First-principles data

trigonal Ga<sub>2</sub>Ni<sub>2</sub>Se<sub>5</sub> (P-3m1) by rVV10 -> crystallographic density D<sub>x</sub> 5.546 g cm⁻³, mean NN distance 2.470 Å, a-axis lattice constant 3.796 Å, cell length c 15.64 Å, average nearest-neighbor distance at the 6-coordinate Ni site 2.551 Å
cubic Pd<sub>5</sub>Eu (F-43m) by PET-OMat-S (machine-learned potential) -> Voigt–Reuss–Hill shear modulus 35.35 GPa, E<sub>VRH</sub> 95.77 GPa, elastic stiffness c11 149.3 GPa, elastic stiffness c12 89.80 GPa, elastic stiffness c44 39.66 GPa, ν<sub>H</sub> 0.354
orthorhombic Zn<sub>4</sub>IrMn (Immm) by optB88-vdW (remark: not the ground state) -> electronic DOS in a window of about ±0.2 eV centered on the Fermi energy 0.495 states/eV per atom, spin polarization near the Fermi level -43.42 %, max. atomic spin moment m<sub>s</sub> 3.464 Bohr magnetons
AlB4N5 (I-4), -3% uniaxial strain along [001] by DFT-PBEsol -> electron effective mass 0.46 m_0
B2 RhSc by DFT-r2SCAN -> a-axis lattice constant 3.216 Å, crystallographic density D<sub>x</sub> 7.382 g cm⁻³, mean NN distance 2.785 Å [experiment: a = 3.204 Å (CsCl type)]
monoclinic C<sub>6</sub>H<sub>3</sub>F<sub>3</sub> (C2/c), under 6 GPa pressure by r²SCAN+D4 -> mean atomic volume 8.4 Å3/atom [experiment: C6H3F3 (C2/c) at ambient pressure: volume 11.65 Å³/atom (233 K, diffraction)]
tetragonal Ca<sub>6</sub>CTeCl<sub>6</sub> (P4/mmm) by DFT-r2SCAN -> a-axis lattice constant 5.739 Å, cell length c 11.31 Å, crystallographic density D<sub>x</sub> 2.642 g cm⁻³, mean NN distance 2.720 Å
rhombohedral Co<sub>3</sub>Si<sub>2</sub> (R-3m), keeping the Co<sub>3</sub>Ge<sub>2</sub> lattice by PBEsol+DMFT -> max. long-lived d moment (PM state) 0.278 Bohr magnetons, maximum equal-time d-shell moment 1.412 Bohr magnetons, mass enhancement factor 1.541